First-principles data

r2SCAN predicts that wurtzite MgTe in P63mc (remark: without LO-TO splitting) has a highest zone-center phonon frequency of 265 cm⁻¹.
r2SCAN predicts that InAgMg2Se4 in No. 121 (at p = 2 GPa) (remark: without LO-TO splitting) has a highest zone-center phonon frequency of 297 cm⁻¹.
HSE06 gives PtGe in P213 (remark: without LO-TO splitting) a highest zone-center phonon frequency of 193 cm⁻¹.
r2SCAN predicts that Nb4Co4Ga2BiSb in I-4 (remark: without LO-TO splitting) has a highest zone-center phonon frequency of 292 cm⁻¹.
PBEsol predicts that PdNiSc2 in No. 123 (remark: doubtful; without LO-TO splitting) has a highest zone-center phonon frequency of 259 cm⁻¹.
PET-OMat-S (machine-learned potential) gives Au9Pt2Ni in No. 12 (+1.5% isotropic strain within the (001) plane) (remark: without LO-TO splitting) a highest zone-center phonon frequency of 176 cm⁻¹.
BEEF-vdW predicts that Bi3O4I in No. 123 (remark: without LO-TO splitting) has a highest zone-center phonon frequency of 460 cm⁻¹.
r2SCAN+D4 gives Sr2OI2 in Ibam (+1% biaxial strain in the (100) plane) (remark: without LO-TO splitting) a highest zone-center phonon frequency of 448 cm⁻¹.
HSE06+D3 predicts that zirconium disulfide (ZrS2) in No. 186 (+3% strain along [11-20], no Poisson relaxation) (remark: without LO-TO splitting) has a highest zone-center phonon frequency of 350 cm⁻¹. Experimentally, unstrained ZrS2 (P-3m1) has a highest zone-centre phonon of 335 cm⁻¹ (Raman at room temperature).
HSE06 gives Pd2ScYMg in No. 119 (remark: without LO-TO splitting) a highest zone-center phonon frequency of 327 cm⁻¹.
PBEsol gives CuFr2Br5 in No. 123 (remark: without LO-TO splitting) a highest zone-center phonon frequency of 228 cm⁻¹.
PBEsol predicts that ordered K0.5Na0.5ZnAs in No. 164 (remark: without LO-TO splitting) has a highest zone-center phonon frequency of 249 cm⁻¹.